Crystal; Space group; measured; Theory; ΔH_f [eV atom⁻¹]
K2InAlTe4; I-4; -; DFT (r2SCAN); -0.89
rosiaite-type lead metaantimonate; -; -; DFT (r2SCAN); -1.55
MgZn2-type Na2Ba; -; -; DFT (r2SCAN); -0.02
cesium chlorate (CsClO3); R3m; formation enthalpy -411.7 kJ/mol (298.15 K, National Bureau of Standards evaluation of thermochemical measurements); DFT (r2SCAN); -0.83